Task: estimate the HSE06 result for AuGa3Zr2 in R-3m (+2.4% (11-20) biaxial strain, out-of-plane dimension fixed).
Answer: calculated band gap E_g 0.00 eV

Q: What does HSE06+BSE give for AlCl3 in R-3 (on the lattice of CoCl3)?
A: The lowest direct exciton binding energy is 1.414 eV and the refractive index at 589 nm including excitonic effects is 1.980.
Experimentally, unstrained AlCl3 (hexagonal) has a refractive index of 1.56 (at 589 nm).

Task: estimate the r²SCAN result for Sr2RuCuZn6 in C2/m (+3% biaxial strain in the (001) plane).
Answer: maximum first-shell bond length around strontium 4.312 angstrom and lattice strain perpendicular to the (001) planes -3.567 %

Q: What does WC give for Sr4GaSi3 in Pmm2 (+0.5% uniaxial strain along [001])?
A: The mean density of states in a window of roughly ±0.2 eV centred on E_F is 0.356 states/eV per atom.

Task: estimate the PBEsol result for Ir4Nb3Ru5 in Pmmm.
Answer: wavenumber of the lowest-lying optical phonon at the Brillouin zone centre (negative if imaginary) 97.71 cm⁻¹

Q: What does WC give for Zr4RuPd in P4/mmm?
A: The mean density of states in a window of roughly ±0.2 eV centred on E_F is 0.837 states/eV per atom.

Task: estimate the r²SCAN result for AlW3 in Immm.
Answer: volume per atom 15.6 Å³/atom

Q: What does r²SCAN give for FeCuSi in Cmcm (at 4 GPa)?
A: The volume per atom is 11.3 Å³/atom.

Q: What does OFR2 give for SrNi2GaAl in I-4m2?
A: The mean density of states in a window of roughly ±0.2 eV centred on E_F is 0.639 states/eV per atom.

Q: What does PBEsol give for Hg2S3Sn2Te in R3m (keeping the Pb2Hg2S3Te lattice)?
A: The calculated band gap E_g is 0.00 eV.

Task: estimate the PBEsol result for AuKO8S2 in P-1.
Answer: volume per atom 14.4 Å³/atom
Experiment gives AuKO8S2 (C2/c) a volume of 13.87 Å³/atom (diffraction).

Q: What does HSE06 give for GdAg2Zn in C2/c?
A: The total magnetic moment per atom is 1.83 Bohr magnetons per atom.

Q: What does rVV10 give for As2C2F12N2Te4 in P21/c (remark: doubtful)?
A: The average electron effective mass is 1.91 m_e.

Task: estimate the PBEsol result for ordered Ga0.4Al0.6P in Cm (+1.5% uniaxial strain parallel to [100]).
Answer: median ħω of optical transitions 4.509 eV, E_strain 1.995 meV per atom and stress along the uniaxial loading direction (positive for tension) 2.156 GPa

Q: What does HSE06+D3(BJ) give for GeGaBiSe in P3m1?
A: The calculated minimum direct band gap is 0.658 eV and the harmonic average of the effective mass of holes over crystal directions is 0.195 m_e.

Task: estimate the PET-MAD-S 1.6 (machine-learned potential) result for Ag3TlGa2Se6 in I-4.
Answer: isotropic shear modulus μ (Hill approximation) 15.66 GPa, isotropic Young's modulus in the Voigt–Reuss–Hill (VRH) scheme 42.65 GPa, single-crystal elastic constant C11 65.97 GPa, single-crystal elastic constant C12 45.80 GPa, single-crystal elastic constant C13 44.71 GPa and single-crystal elastic constant C33 59.99 GPa